Calculated properties

crystal; space group; system; functional; remark; result; experiment
Zr3Mo4CrN8; No. 156; +1.6% strain applied along the [0001] axis; PET-OMat-S (machine-learned potential); -; volume 10.8 Å³/atom; -
MnFeNi6; No. 123; -; PET-OMat-S (machine-learned potential); without LO-TO splitting; highest zone-center phonon frequency 286 cm-1; -
rutile-type CaBr2; P42/mnm; -; HSE06@PBE; -; calculated smallest direct gap 5.687 eV; -
SmMn6Sn6; No. 191; -; DFT-PBE; -; "lattice constant a 5.472 Å; lattice constant c 9.010 Å"; a = 5.549, c = 9.044 Å (powder XRD refinement)
CoNiSi2; No. 99; in the PtNiSi2 lattice; DFT (LDA); -; "density of states within about 0.2 eV of the Fermi level 0.545 states/eV per atom; mean Fermi velocity 3.099 10⁵ m/s"; -
double perovskite Cs2AgInF6; No. 225; +1.5% strain applied along the [001] axis; MACE-MPA-0 (machine-learned potential); -; volume 19.9 Å³/atom; -
GaAlN2; No. 156; +0.75% strain applied along the [0001] axis; PET-OMat-S (machine-learned potential); -; "energy relative to the unstrained cell 0.627 meV/atom; uniaxial stress, positive in tension 2.476 GPa"; -
Fe2ZrO4; Fd-3m; on the lattice of Fe2TiO4; DFT-PBE; -; net magnetic moment 1.14 μB/atom; -